We ran GGA-PBEsol on a neutral barium monovacancy (site 2 of 2) in Ba3ZrTi2O9 (space group P-3m1) (simulation box of 30 atoms) (remark: doubtful: the moment doesn't fit the electron count, so bands are partly filled on this k-mesh) and found that its calculated largest eigenvalue gap in the neighborhood of the Fermi level is 2.216 eV and its calculated HOMO-LUMO energy gap ΔEHL is 0.000 eV.
When La substituting for Ba in Ba2SrO3 (space group P-3m1) (25% La) is calculated with PBEsol+D3(BJ), the calculated largest eigenvalue gap in the neighborhood of the Fermi level is 2.031 eV and the calculated HOMO-LUMO energy gap ΔEHL is 0.000 eV.
As measured, undoped SiO2 (quartz, P3121) has a band gap of 9.0 eV (approximate). We ran HSE06@PBE on N substituting for O (site 3 of 3) in SiO2 (space group C2/c) (12.5% N) and found that its calculated largest eigenvalue gap in the neighborhood of the Fermi level is 3.662 eV, its calculated HOMO-LUMO energy gap ΔEHL is 2.454 eV, its total magnetic moment per cell is 1 μ_B and its highest spin magnetic moment among all atomic sites is 0.280 μ_B.
We ran HSE06@PBE on the (001) face of potassium fluoride (space group Fm-3m) (10.8 Å slab) and found that its E_vac − E_CBM is 0.68 eV.
We ran GGA-PBE on the (110) face of Ru3Ni (space group Cmc21) (4.5 Å slab) and found that its near-Fermi-level density of states (DOS, window half-width ≈ 0.2 eV) is 1.636 states/eV per atom.
We ran GGA-PBEsol on N substituting for O (next to 4 Zn) in CdZn2O3 (space group P63mc) (1 in 18) and found that its lattice parameter along the a axis is 3.318 Å, its c is 16.59 Å, its avg. dopant–NN distance (4 neighbors) is 1.951 Å and its per-atom volume change ΔV/V0 is -0.120 %.
We ran GGA-PBE on the (11-20) face of CdSiNSb (space group P3m1) (3.9 Å slab) and found that its E_vac − E_VBM is 4.89 eV.
When TaNbC2 (space group P4/mmm) is calculated with GGA-PBEsol, the lowest optical phonon frequency at Γ (imaginary shown as negative) is 183.8 1/cm.
We ran HSE on TaV2NbO10 (space group Amm2) and found that its calculated band-gap energy is 2.81 eV.
We ran AM05 on a neutral Te vacancy (next to 3 Ga and 1 Li) in LiGaTe2 (space group R3m) (28-atom cell) and found that its near-Fermi-level density of states (DOS, window half-width ≈ 0.4 eV) is 0.249 states/eV per atom.
We ran GGA-PBE on the (11-20) face of wurtzite boron monophosphide (space group P63mc) (8.0 Å slab) and found that its E_vac − E_CBM is 4.55 eV.
In the lab, Ba2H3NO6 (P-62m) shows a = 6.907, c = 3.803 Å (single crystal, single-crystal X-ray diffraction). When Ba2H3NO6 (space group P-62m) is calculated with GGA-PBEsol, the density is 4.165 g cm⁻³, the average nearest-neighbor distance ⟨dNN⟩ is 1.371 Å, the lattice parameter along the a axis is 6.891 Å, the c is 3.758 Å and the average distance between Ba and its 15 nearest neighbours is 2.911 Å.
When the (11-20) surface of InGaAsSb (space group P3m1) (6.5 Å film) is calculated with GGA-PBEsol, the E_vac − E_VBM is 5.05 eV.
We ran GGA-PBEsol on a (001) film of hafnium titanate (~7 Å thick, indexed on the ordered crystal's axes, outermost O replaced by Te) and found that its average nearest-neighbor distance ⟨dNN⟩ is 2.079 Å, its distance between the outermost atomic planes is 7.908 Å and its shortest interatomic distance between a substituted site and the remainder of the film is 2.730 Å.
When a neutral titanium monovacancy (site 1 of 2) in Ti3GeO8 (space group P2/m) (48-atom host supercell, chemical potentials taken from the elemental phases) is calculated with r²SCAN (remark: doubtful: it includes the strain energy of another functional's geometry), the formation energy E_f is 15.87 eV.
When the neutral tungsten self-interstitial in RbW2O6 (space group Fm-3m) (36-atom host supercell, chemical potentials taken from the elemental phases) is calculated with PET-MAD-S 1.6 (machine-learned potential), the formation energy E_f is 7.13 eV.